Simulation summary

Q: What does r²SCAN give for Be7 Co2 Si2 (No. 156)?
A: The magnetic moment is 0.0 Bohr magnetons per atom.

Task: estimate the r²SCAN result for Cd1 Ge1 Sr2 (No. 225).
Answer: magnetic moment 0.0 Bohr magnetons per atom

Q: What does r²SCAN+D4 give for HfMoO4(TeO3) (P-1)?
A: The density is 5.08 g/cc and the energy relative to competing phases is 19 meV/atom.

Q: What does r²SCAN give for LiAuCl2 (P42/mcm)?
A: The formation energy per atom is -1.1 eV atom⁻¹.

Q: What does r²SCAN+rVV10 give for Gd5Cu10Ge3Si7 (I4mm)?
A: The formation energy per atom is -0.6 eV atom⁻¹.

Q: What does r²SCAN give for Cd1 Hg1 O2 (No. 12)?
A: The volume is 16 Å^3/atom.
Experiment gives it a volume of 15.04 Å³/atom (diffraction).

Q: What does r²SCAN+U give for Cs2AgFeCl6 (Fm-3m)?
A: The formation energy per atom is -1.5 eV atom⁻¹.

Q: What does r²SCAN give for TiVNi2Si2 (P21/m) (no spin)?
A: The volume is 12 Å^3/atom.

Task: estimate the r²SCAN result for Sc1 Si1 V1 (No. 189).
Answer: G 87 GPa and Young's modulus (Y) 212 GPa

Task: estimate the HSE06 result for As1 I3 Li6 (No. 186).
Answer: calculated minimum direct band gap 2.70 eV

Task: estimate the r²SCAN+rVV10 result for half-Heusler TiPtSn.
Answer: formation energy per atom -0.9 eV atom⁻¹

Q: What does r²SCAN give for Cr1 Mn1 Se2 (No. 58)?
A: The density is 5.66 g/cc, the energy relative to competing phases is 51 meV/atom, the crystal binding energy relative to isolated atoms is 3.73 eV atom⁻¹ and the Fermi-level density of states is 0.24 per eV per atom.

Q: What does r²SCAN+U give for Ba2 Fe1 O4 (No. 64)?
A: The energy advantage of parallel spin alignment over the best alternative arrangement is 1 meV per magnetic atom.

Q: What does r²SCAN+rVV10 give for Hg1 K2 Se2 (No. 72) (spin polarisation off)?
A: The formation energy per atom is -1.0 eV atom⁻¹.

Task: estimate the PBE result for Nb2 Si3 Zr3 (No. 193).
Answer: density 6.27 g/cc, energy relative to competing phases -13 meV/atom, crystal binding energy relative to isolated atoms 6.59 eV atom⁻¹ and Fermi-level density of states 0.61 per eV per atom

Q: What does HSE06 give for Cs1 Ga1 S1 Te1 (No. 71)?
A: The calculated minimum direct band gap is 2.44 eV.

Task: estimate the r²SCAN result for Ru5 Si3 (No. 55).
Answer: G 121.6 GPa and Young's modulus (Y) 317 GPa

Q: What does r²SCAN linear response, mean field give for Cs1 Fe1 Te3 Zn1 (No. 25)?
A: The mean-field Néel temperature T_N from linear-response theory is 1073 K.

Task: estimate the HSE06 result for Na1 Nb1 S2 (No. 194).
Answer: calculated minimum direct band gap 1.75 eV

Q: What does HSE06 give for Be4 K1 P3 (No. 123)?
A: The calculated band gap is 1.3 eV.

Q: What does PBE give for Ag1 F8 Ru1 (No. 2)?
A: The magnetic moment is 0.0 Bohr magnetons per atom.

Task: estimate the r²SCAN+rVV10 result for K4 Mo1 O12 Tc2 W1 (No. 141).
Answer: magnetic moment 0.0 Bohr magnetons per atom

Q: What does PBE give for B2 Li3 Rh4 Si1 (No. 127)?
A: The volume is 12 Å^3/atom.

Q: What does r²SCAN give for YBO3 (P6322)?
A: The magnetic moment is 0.0 Bohr magnetons per atom.